Calculated properties

orthorhombic I by r²SCANh → high-frequency dielectric constant ε_∞ 7.21
wolframite-type MgWO4 by revPBE+D3 (remark: the highest of several in any direction) → long-wavelength LO phonon frequency ω_LO 900 cm-1
scheelite-type BaMoO4 [I41/a] by MS2 → G_iso 24.6 GPa, orientation-averaged Young's modulus 65.0 GPa, ν (polycrystalline) 0.324, elastic stiffness c11 94.7 GPa, elastic stiffness c12 54.3 GPa, elastic stiffness c13 44.2 GPa
Ce3Ga3Ge2O10S3 [P-62c] by HSE06+D3 → formation energy -2.35 eV atom⁻¹
Pd by PBE+D3 → net magnetic moment μ 0.00 μB/atom
Ca2MgSi2O7 [P-421m] by B3LYP → high-frequency dielectric constant ε_∞ 2.63
rock-salt LiCl [Fm-3m], on the r2SCAN structure by GLLB-SC → calculated E_g 10.46 eV [experiment: band gap 9.5 eV (approximate, exciton absorption not clearly separated, optical absorption)]
TbPO4 [I41/amd] by DFT (LDA) (remark: the highest of several in any direction) → long-wavelength LO phonon frequency ω_LO 1185 cm-1
NbCo3 [P63mc] by r²SCAN+rVV10 → energy required to separate the solid into free neutral atoms 5.47 eV atom⁻¹
EuSe2 [I4/mcm] by BEEF-vdW → net magnetic moment μ 2.33 μB/atom [experiment: saturation moment per atom 2.333 μB (tetragonal, single crystal, in a saturating field, 2 K, isothermal magnetisation)]
Ba2TiO4 [P21/c] by r²SCANh → formation energy -3.31 eV atom⁻¹ [experiment: formation enthalpy -2243 kJ/mol]
stibnite Sb2S3 [Pnma], after r2SCAN+rVV10 structural relaxation by DFT (r2SCAN) → high-frequency dielectric constant ε_∞ 11.2 [experiment: electronic permittivity 7.2 (orthorhombic, in the basal plane)]
cubic SrF2 [Fm-3m] by rev-vdW-DF2 → formation energy -4.09 eV atom⁻¹ [experiment: formation enthalpy -1214.6 kJ/mol (298 K)]
Lu5Ge3 [P63/mcm] by PBE0 → atomic volume 23.2 Å3/atom
YAG (Y3Al5O12) by rev-vdW-DF2 → elastic stiffness c33 315 GPa, elastic stiffness c44 108 GPa, elastic stiffness c66 108 GPa [experiment: C44 115 GPa (garnet, single crystal, 298 K)]
B2 TiCo by LAK → G_iso 92.9 GPa, orientation-averaged Young's modulus 228 GPa, ν (polycrystalline) 0.229, elastic stiffness c11 259 GPa, elastic stiffness c12 81.6 GPa, elastic stiffness c13 81.6 GPa [experiment: shear modulus 54 GPa, Young's modulus 143 GPa, C11 203 GPa (rectangular parallelepiped resonance), C12 129 GPa (rectangular parallelepiped resonance)]